First-principles data

DFT-PBE predicts that Co2In6LaNi (Pmmn) has a length of lattice vector a of 4.452 angstrom, a lattice constant b of 7.544 angstrom and a unit-cell parameter c of 12.30 angstrom.
DFT-r2SCAN gives ZrNb5CN5 (P3m1) (at 8 GPa) a length of lattice vector a of 3.133 angstrom, a unit-cell parameter c of 15.22 angstrom, a crystallographic density Dx of 8.181 g/cm^3, a nearest-neighbor distance averaged over all atoms of 2.188 angstrom and a mean bond length between the Zr site and its 6 nearest neighbours of 2.237 angstrom.
DFT-PBE gives Sc4Mn2Ni2Ge3 (Cmcm) a length of lattice vector a of 4.104 angstrom, a lattice constant b of 9.835 angstrom and a unit-cell parameter c of 18.51 angstrom.
DFT-PBEsol gives ordered NbAs0.5P0.5 (Imm2) (-1.5% biaxial strain in the (001) plane) a length of lattice vector a of 3.304 angstrom, a lattice constant b of 3.352 angstrom, a unit-cell parameter c of 11.63 angstrom, a crystallographic density Dx of 7.524 g/cm^3, a nearest-neighbor distance averaged over all atoms of 2.527 angstrom and a minimum first-shell coordination distance d_min of P of 2.507 angstrom.
DFT (LDA) predicts that ordered Ge1.5Si1.5N4 (C2) (+2.4% uniaxial strain along [001]) has a length of lattice vector a of 9.388 angstrom, a lattice constant b of 6.547 angstrom, a unit-cell parameter c of 6.701 angstrom, a crystallographic density Dx of 4.761 g/cm^3, a nearest-neighbor distance averaged over all atoms of 1.759 angstrom and a minimum first-shell coordination distance d_min of Si of 1.730 angstrom.
DFT-PBEsol gives SrRuO3 (Cmcm) (at 5 GPa) a length of lattice vector a of 3.188 angstrom, a lattice constant b of 9.845 angstrom, a unit-cell parameter c of 7.357 angstrom, a crystallographic density Dx of 6.808 g/cm^3, a nearest-neighbor distance averaged over all atoms of 2.074 angstrom and a minimum first-shell coordination distance d_min of O of 1.923 angstrom. As measured, SrRuO3 (orthorhombic, Pnma) at ambient pressure has a density of 6.484 g/cm³.
PBE+U predicts that CoCrO6Y2 (P21/c) has a length of lattice vector a of 7.529 angstrom, a lattice constant b of 5.242 angstrom, a unit-cell parameter c of 5.553 angstrom and a lattice angle β of the conventional cell of 90.80 deg.
DFT-PBE predicts that Al3As2O12P (C2) (+0.8% uniaxial strain along [001]) has a length of lattice vector a of 8.788 angstrom, a lattice constant b of 5.142 angstrom, a unit-cell parameter c of 11.45 angstrom, a crystallographic density Dx of 2.913 g/cm^3, a nearest-neighbor distance averaged over all atoms of 1.667 angstrom and a minimum first-shell coordination distance d_min of O of 1.538 angstrom.
DFT-PBEsol gives InO3Sc (P63/mmc) a length of lattice vector a of 3.423 angstrom, a unit-cell parameter c of 12.50 angstrom, a crystallographic density Dx of 5.440 g/cm^3, a nearest-neighbor distance averaged over all atoms of 2.077 angstrom, a minimum first-shell coordination distance d_min of Sc of 1.976 angstrom and a longest Sc–neighbour distance in the first coordination sphere of 2.105 angstrom.
DFT-PBE predicts that NW (P63mc) has a length of lattice vector a of 2.918 angstrom, a unit-cell parameter c of 6.457 angstrom, a crystallographic density Dx of 13.80 g/cm^3 and a nearest-neighbor distance averaged over all atoms of 2.005 angstrom. As measured, NW (phase not stated) has a density of 15940 kg/m³.
DFT (LDA) predicts that gamma-Ge3N4 (+2% biaxial strain in the (111) plane) has a length of lattice vector a of 8.274 angstrom, a crystallographic density Dx of 6.427 g/cm^3, a nearest-neighbor distance averaged over all atoms of 1.934 angstrom, a minimum first-shell coordination distance d_min of Ge of 1.889 angstrom, a longest Ge–neighbour distance in the first coordination sphere of 2.005 angstrom and a strain along the (111) plane normal of -0.684 %. Experiment gives unstrained Ge3N4 (γ, spinel, Fd-3m) a = 8.213 Å and a density of 6.57 g/cm³.
DFT-PBEsol predicts that ErNbO4 (I-4m2) (-2% biaxial strain in the (001) plane) has a length of lattice vector a of 3.913 angstrom, a unit-cell parameter c of 11.11 angstrom, a crystallographic density Dx of 6.328 g/cm^3, a nearest-neighbor distance averaged over all atoms of 1.999 angstrom, a minimum first-shell coordination distance d_min of Nb of 1.971 angstrom and a longest Nb–neighbour distance in the first coordination sphere of 1.982 angstrom.
DFT-PBE gives Co3Ni2SnSr (P63/mmc) a length of lattice vector a of 4.922 angstrom and a unit-cell parameter c of 20.24 angstrom.
DFT-PBEsol predicts that CoMnNi6 (P4/mmm) has a length of lattice vector a of 3.484 angstrom, a unit-cell parameter c of 7.007 angstrom, a crystallographic density Dx of 9.097 g/cm^3 and a nearest-neighbor distance averaged over all atoms of 2.448 angstrom.
DFT-PBEsol predicts that ordered Zr0.25Hf0.75O2 (Pmmm) has a length of lattice vector a of 3.209 angstrom, a lattice constant b of 6.815 angstrom, a unit-cell parameter c of 6.822 angstrom, a crystallographic density Dx of 8.399 g/cm^3 and a nearest-neighbor distance averaged over all atoms of 2.078 angstrom.
DFT-PBEsol predicts that Ge2Ni3PtSi2 (Pm) (+1% uniaxial strain along [001]) has a length of lattice vector a of 5.301 angstrom, a lattice constant b of 3.450 angstrom, a unit-cell parameter c of 5.842 angstrom, a crystallographic density Dx of 8.900 g/cm^3, a nearest-neighbor distance averaged over all atoms of 2.327 angstrom and a minimum first-shell coordination distance d_min of Ni of 2.293 angstrom.
DFT-PBE predicts that AlIn2N6Sc3 (C2/m) has a length of lattice vector a of 13.83 angstrom, a lattice constant b of 3.217 angstrom, a unit-cell parameter c of 6.365 angstrom, a crystallographic density Dx of 5.701 g/cm^3, a nearest-neighbor distance averaged over all atoms of 2.187 angstrom and a lattice angle β of the conventional cell of 102.0 deg.
r2SCAN+D3(BJ) gives MoSTe (R3m) a length of lattice vector a of 3.351 angstrom, a unit-cell parameter c of 19.65 angstrom, a crystallographic density Dx of 6.663 g/cm^3, a nearest-neighbor distance averaged over all atoms of 2.519 angstrom, a minimum first-shell coordination distance d_min of Mo of 2.425 angstrom and a longest Mo–neighbour distance in the first coordination sphere of 2.707 angstrom.
DFT-PBEsol predicts that HfO8Si2Sn (I-4m2) (-1.5% biaxial strain in the (001) plane) has a length of lattice vector a of 6.443 angstrom, a unit-cell parameter c of 6.076 angstrom, a crystallographic density Dx of 6.339 g/cm^3, a nearest-neighbor distance averaged over all atoms of 1.704 angstrom, a minimum first-shell coordination distance d_min of Hf of 2.059 angstrom and a longest Hf–neighbour distance in the first coordination sphere of 2.257 angstrom.
PBE+U predicts that O7SrV4 (C2/c) has a length of lattice vector a of 14.39 angstrom, a lattice constant b of 9.819 angstrom, a unit-cell parameter c of 5.738 angstrom and a lattice angle β of the conventional cell of 109.9 deg.
DFT-PBE gives anti-K2NiF4-type OP2Sr4 (+4.5% biaxial strain in the (001) plane) a length of lattice vector a of 5.042 angstrom, a unit-cell parameter c of 15.68 angstrom, a crystallographic density Dx of 3.570 g/cm^3, a nearest-neighbor distance averaged over all atoms of 2.724 angstrom, a minimum first-shell coordination distance d_min of P of 2.998 angstrom and a longest P–neighbour distance in the first coordination sphere of 3.626 angstrom. In the lab, unstrained OP2Sr4 (I4/mmm) shows a = 4.794 Å.
DFT-PBEsol predicts that Fe2NiPt (Pmmm) (+1.6% biaxial strain in the (010) plane) has a length of lattice vector a of 2.651 angstrom, a lattice constant b of 3.554 angstrom, a unit-cell parameter c of 5.230 angstrom, a crystallographic density Dx of 12.32 g/cm^3, a nearest-neighbor distance averaged over all atoms of 2.497 angstrom and a minimum first-shell coordination distance d_min of Pt of 2.615 angstrom.
DFT-PBEsol gives Cu3Au-type Pt3Sc a length of lattice vector a of 3.953 angstrom, a crystallographic density Dx of 16.94 g/cm^3 and a nearest-neighbor distance averaged over all atoms of 2.795 angstrom. When it is measured, a = 3.958 Å (diffraction).
DFT-PBEsol gives ordered Ga0.25Al0.75N (P3m1) a length of lattice vector a of 3.130 angstrom, a unit-cell parameter c of 10.08 angstrom, a crystallographic density Dx of 4.013 g/cm^3 and a nearest-neighbor distance averaged over all atoms of 1.902 angstrom.
DFT-PBE gives B2FeLa (P41) a length of lattice vector a of 4.067 angstrom and a unit-cell parameter c of 14.84 angstrom.
DFT-PBE gives CdGeAs2 (Amm2) (-1% biaxial strain in the (001) plane) a length of lattice vector a of 8.397 angstrom, a lattice constant b of 8.303 angstrom, a unit-cell parameter c of 12.23 angstrom, a crystallographic density Dx of 5.217 g/cm^3, a nearest-neighbor distance averaged over all atoms of 2.513 angstrom and a minimum first-shell coordination distance d_min of Ge of 2.446 angstrom. In the lab, unstrained CdGeAs2 (I-42d) shows a density of 5.6 g/cm³ (crystalline state).
DFT (LDA) predicts that ordered Sn0.25Si0.25Ge0.5 (P3m1) has a length of lattice vector a of 4.064 angstrom, a unit-cell parameter c of 6.750 angstrom, a crystallographic density Dx of 5.022 g/cm^3, a nearest-neighbor distance averaged over all atoms of 2.473 angstrom, a minimum first-shell coordination distance d_min of Si of 2.456 angstrom and a longest Si–neighbour distance in the first coordination sphere of 2.581 angstrom.
DFT-r2SCAN predicts that rutile NbO2 (P42/mnm) (at 6 GPa) has a length of lattice vector a of 4.911 angstrom, a unit-cell parameter c of 2.863 angstrom, a crystallographic density Dx of 6.006 g/cm^3, a nearest-neighbor distance averaged over all atoms of 1.987 angstrom, a minimum first-shell coordination distance d_min of Nb of 1.987 angstrom and a longest Nb–neighbour distance in the first coordination sphere of 2.064 angstrom. Experiment gives NbO2 (rutile type, P42/mnm) at ambient pressure a density of 5.9 g/cm³. Experiment gives NbO2 (rutile, P42/mnm) at ambient pressure a = 4.84 Å.
DFT-PBEsol gives ordered Sn0.5Ge0.25Si0.25O2 (C2) (+1.5% uniaxial strain along [100]) a length of lattice vector a of 7.120 angstrom, a lattice constant b of 7.033 angstrom, a unit-cell parameter c of 7.652 angstrom, a crystallographic density Dx of 4.040 g/cm^3, a nearest-neighbor distance averaged over all atoms of 1.741 angstrom and a minimum first-shell coordination distance d_min of O of 1.638 angstrom.
DFT-PBEsol predicts that ordered Cd0.25Zn0.75O (Cm) (+1% biaxial strain in the (100) plane) has a length of lattice vector a of 22.02 angstrom, a lattice constant b of 3.335 angstrom, a unit-cell parameter c of 5.855 angstrom, a crystallographic density Dx of 5.962 g/cm^3, a nearest-neighbor distance averaged over all atoms of 1.998 angstrom and a minimum first-shell coordination distance d_min of Cd of 2.154 angstrom.
DFT-PBE predicts that IrO4W (Pmmm) (+0.5% uniaxial strain along [100]) has a length of lattice vector a of 3.041 angstrom, a lattice constant b of 6.675 angstrom, a unit-cell parameter c of 6.709 angstrom, a crystallographic density Dx of 10.73 g/cm^3, a nearest-neighbor distance averaged over all atoms of 1.987 angstrom and a minimum first-shell coordination distance d_min of W of 1.949 angstrom.
PBE+D3(BJ) gives MoS3TeZr (P3m1) a length of lattice vector a of 3.319 angstrom, a unit-cell parameter c of 12.79 angstrom, a crystallographic density Dx of 5.592 g/cm^3 and a nearest-neighbor distance averaged over all atoms of 2.541 angstrom.